First-principles data

We ran PET-OMAD-S+D3(BJ) (machine-learned potential) on Zr3SSe5 in P3m1 (at 4 GPa) (remark: without LO-TO splitting) and found that its highest phonon wavenumber at q = 0 (without LO–TO splitting) is 346 cm^-1.

When ordered Ba₂Si₀.₅Ge₀.₅O₄ in Pmn2₁ is calculated with r2SCAN (remark: without LO-TO splitting), the highest phonon wavenumber at q = 0 (without LO–TO splitting) is 911 cm^-1.

We ran LDA on SnInSb₂ in Cmmm (remark: without LO-TO splitting) and found that its highest phonon wavenumber at q = 0 (without LO–TO splitting) is 135 cm^-1.

When ordered InP₀.₂₅As₀.₇₅ in Pm is calculated with PBEsol (remark: without LO-TO splitting), the highest phonon wavenumber at q = 0 (without LO–TO splitting) is 302 cm^-1.

We ran MACE-MPA-0 (machine-learned potential) on cubic perovskite SrFeO3 in Pm-3m (+4.5% uniaxial strain along [001], other dimensions held) (remark: without LO-TO splitting) and found that its highest phonon wavenumber at q = 0 (without LO–TO splitting) is 422 cm^-1. Experimentally, unstrained SrFeO3 (cubic perovskite, Pm-3m) has a highest zone-centre phonon of 559 cm⁻¹ (300 K, far-infrared ellipsometry).

When B27 TiSi (+1% biaxial strain in the (001) plane, other dimensions held) is calculated with PBEsol (remark: without LO-TO splitting), the highest phonon wavenumber at q = 0 (without LO–TO splitting) is 447 cm^-1.

When LaCl₂I in R3̄m is calculated with rVV10 (remark: without LO-TO splitting), the highest phonon wavenumber at q = 0 (without LO–TO splitting) is 252 cm^-1.

We ran PBEsol on SrLa2Zn3 in P4/mmm (remark: without LO-TO splitting) and found that its highest phonon wavenumber at q = 0 (without LO–TO splitting) is 129 cm^-1.

We ran PBEsol on ZnSnAs2 in R3m (remark: without LO-TO splitting) and found that its highest phonon wavenumber at q = 0 (without LO–TO splitting) is 240 cm^-1.

When Al₂O₃ in R3m is calculated with PBEsol (remark: without LO-TO splitting), the highest phonon wavenumber at q = 0 (without LO–TO splitting) is 848 cm^-1. Measurements on Al2O3 (corundum, R-3c) find a highest zone-centre phonon of 751 cm⁻¹ (ceramic, Raman backscattering).

When SrN₃Br in P2₁/m (on the lattice of SrN3Cl) is calculated with PBEsol (remark: without LO-TO splitting), the highest phonon wavenumber at q = 0 (without LO–TO splitting) is 2164 cm^-1.

We ran PBEsol on cooperite (PtS) (+1.5% shear strain between [110] and [001]) (remark: without LO-TO splitting) and found that its highest phonon wavenumber at q = 0 (without LO–TO splitting) is 476 cm^-1.